Computed values

Within PBE+D3(BJ), TaMoSe4 (P-6m2) (under -0.75% of biaxial strain in the (0001) plane) is found to have a lattice constant a of 3.328 Å and a lattice constant c of 12.71 Å.

F substituting for O (site 5 of 5) in GeSiO4 (C2) (1 in 24) was studied in PBE, where its lattice constant a equals 9.088 Å, its lattice constant b equals 5.173 Å, its lattice constant c equals 8.574 Å, its mean distance from the doped site to its 2 nearest neighbours equals 1.787 Å and its change in volume per atom equals 3.083 %.

Experiment gives K1 O3 Ta1 (cubic perovskite, Pm-3m) a density of 7.012 g/cm³. Within PBE, K1 O3 Ta1 (Amm2, #38) is found to have a lattice constant a of 4.019 Å, a lattice constant b of 5.703 Å, a lattice constant c of 5.707 Å, a density of 6.805 g/cm³, a mean distance to the nearest neighbour of 2.135 Å and a mean distance from Ta to its 6 nearest neighbours of 2.016 Å.

Within rVV10, Mo1 S6 W2 (Cm, #8) is found to have a lattice constant a of 16.72 Å, a lattice constant b of 3.217 Å, a lattice constant c of 6.474 Å, a density of 6.529 g/cm³, a mean distance to the nearest neighbour of 2.436 Å and a β of the conventional cell of 106.7 °.

In substituting for Pb in Pb2ZrTiO6 (P4mm) (1 in 6) was studied in r2SCAN, where its lattice constant a equals 5.632 Å, its lattice constant c equals 4.343 Å, its mean distance from the doped site to its 4 nearest neighbours equals 2.288 Å and its change in volume per atom equals -0.079 %.

A Si dopant on a P site in Al1 Ga1 N1 P1 (Pmm2, #25) (1 out of 8) was studied in PBE, where its lattice constant a equals 3.431 Å, its lattice constant b equals 3.597 Å, its lattice constant c equals 5.060 Å, its mean distance from the doped site to its 4 nearest neighbours equals 2.376 Å and its change in volume per atom equals 0.668 %.

Within PBE, LaYO3 (P-3m1) is found to have a lattice constant a of 3.815 Å and a lattice constant c of 12.02 Å.

Within PBE, a W dopant on a Nb site (6-fold site) in Al1 C2 Nb1 Ti2 (P3m1, #156) (1 out of 8) is found to have a lattice constant a of 3.104 Å, a lattice constant c of 18.67 Å, a mean distance from the doped site to its 6 nearest neighbours of 2.218 Å and a change in volume per atom of -0.466 %.

Within PBEsol, an In dopant on a Ge site in Ge4 Ir3 La2 Mn3 (P2/m, #10) (dopant: In, 25%) is found to have a lattice constant a of 5.503 Å, a lattice constant b of 7.933 Å, a lattice constant c of 5.503 Å, a mean distance from the doped site to its 6 nearest neighbours of 2.631 Å and a change in volume per atom of 4.343 %.

Within LDA, Li2 Nb1 O6 Ta1 (R3, #146) is found to have a lattice constant a of 5.078 Å and a lattice constant c of 13.69 Å.

Within PBEsol, an O dopant on a N site (site 2 of 4) in Mo1 N2 Ta1 (P3m1, #156) (1 out of 16) is found to have a lattice constant a of 2.876 Å, a lattice constant c of 11.48 Å, a mean distance from the doped site to its 6 nearest neighbours of 2.244 Å and a change in volume per atom of 0.450 %.

A Se dopant on a S site in a sheet of S2 Si1 (1 out of 24) was studied in PBEsol, where its lattice constant a equals 3.352 Å, its height between the outermost atoms equals 2.933 Å, its mean distance from the doped site to its 2 nearest neighbours equals 2.291 Å and its change in area per atom equals 0.468 %.

Hf1 In2 Mg1 O6 (P-3m1, #164) was studied in r2SCAN, where its lattice constant a equals 3.481 Å, its lattice constant c equals 12.07 Å, its density equals 6.926 g/cm³, its mean distance to the nearest neighbour equals 2.089 Å and its shortest distance between two atoms equals 1.994 Å.

Within r2SCAN, Ge1 Si1 Ti1 (Fdd2, #43) is found to have a lattice constant a of 4.904 Å, a lattice constant b of 8.642 Å and a lattice constant c of 8.429 Å.

Within PBEsol, Hg6 Se1 Te5 (Cm, #8) is found to have a lattice constant a of 7.894 Å, a lattice constant b of 13.67 Å, a lattice constant c of 7.905 Å, a density of 7.927 g/cm³, a mean distance to the nearest neighbour of 2.754 Å and a β of the conventional cell of 109.5 °.

HgZnS2 (P3m1) was studied in PBEsol, where its lattice constant a equals 3.944 Å and its lattice constant c equals 6.571 Å.

A Fe dopant on an Al site in Al1 B1 N2 (P3m1, #156) (doped at 1 in 9, biaxially strained by -1.6% in the (0001) plane) was studied in PBEsol, where its lattice constant a equals 2.806 Å, its lattice constant c equals 4.728 Å, its mean distance from the doped site to its 4 nearest neighbours equals 1.868 Å and its change in volume per atom equals 0.775 %.

Cd1 Mg1 Se2 (P3m1, #156) was studied in r2SCAN, where its lattice constant a equals 4.281 Å and its lattice constant c equals 6.950 Å.

Mo1 Te4 W1 (P-6m2, #187) was studied in rev-vdW-DF2, where its lattice constant a equals 3.534 Å and its lattice constant c equals 14.09 Å.

A N dopant on an O site (site 8 of 8) in Mg1 O8 Zn7 (P3m1, #156) (dopant: N, 12.5%) was studied in PBEsol, where its lattice constant a equals 3.227 Å, its lattice constant c equals 21.06 Å, its mean distance from the doped site to its 4 nearest neighbours equals 1.996 Å and its change in volume per atom equals 0.112 %.

When Ca3SnO (Pm-3m) is measured, a = 4.83 Å (cubic antiperovskite). Within PBEsol, antiperovskite Ca3SnO (Pm-3m, #221) is found to have a lattice constant a of 4.774 Å.

Bi1 Sb1 Se1 Te2 (P1, #1) was studied in PBE+D3(BJ), where its lattice constant a equals 4.242 Å, its lattice constant b equals 7.323 Å and its lattice constant c equals 10.23 Å.

A Li dopant on a Pt site in L12 ScPt3 (dopant: Li, 8.33%) was studied in PBE, where its lattice constant a equals 3.999 Å, its mean distance from the doped site to its 12 nearest neighbours equals 2.814 Å and its change in volume per atom equals -0.403 %.

Experimentally, Rh3Pb2S2 (R-3m) has a = 5.702 Å (rhombohedral). Rh3Pb2S2 (R-3m) was studied in r2SCAN, where its lattice constant a equals 5.755 Å and its lattice constant c equals 13.96 Å.

Au2 In3 Sn1 (R3m, #160) was studied in r2SCAN, where its lattice constant a equals 4.669 Å and its lattice constant c equals 23.00 Å.

Within PBEsol, Al2 As3 Ga1 (C2/m, #12) is found to have a lattice constant a of 6.439 Å, a lattice constant b of 11.27 Å and a lattice constant c of 3.732 Å.

Al2 Br1 Cl1 Se2 (Pmm2, #25) (at a (001) biaxial strain of -1.2%, indices referred to the ordered structure's axes) was studied in PBE+D3(BJ), where its lattice constant a equals 3.487 Å, its lattice constant b equals 5.110 Å and its lattice constant c equals 7.486 Å.

Within PBEsol, a substitutional Au impurity in hcp Co (dopant: Au, 4.17%) is found to have a lattice constant a of 2.476 Å, a lattice constant c of 4.001 Å, a mean distance from the doped site to its 12 nearest neighbours of 2.532 Å and a change in volume per atom of 2.813 %.

Within PBEsol, Ge substituting for Ga (site 1 of 4) in Ga4Al3PAs6 (R3m) (8.33% Ge) is found to have a lattice constant a of 4.000 Å, a lattice constant c of 68.27 Å, a mean distance from the doped site to its 4 nearest neighbours of 2.483 Å and a change in volume per atom of 0.422 %.

Within r2SCAN, LiZn3 (P63/mmc) is found to have a lattice constant a of 5.436 Å and a lattice constant c of 4.311 Å.

Within PBE+D3(BJ), a Bi dopant on a Mo site (site 1 of 3) in Mo3 Re1 S8 (Pmm2, #25) (1 out of 6) is found to have a lattice constant a of 3.287 Å, a lattice constant b of 11.75 Å, a lattice constant c of 5.618 Å, a mean distance from the doped site to its 6 nearest neighbours of 2.622 Å and a change in volume per atom of 5.273 %.

Within PBEsol, a freestanding sheet of Nb1 Se6 Y1 is found to have a lattice constant a of 3.590 Å, a lattice constant b of 5.257 Å, a mean distance to the nearest neighbour of 2.584 Å, a height between the outermost atoms of 6.785 Å and a mean distance from Y to its 8 nearest neighbours of 2.870 Å.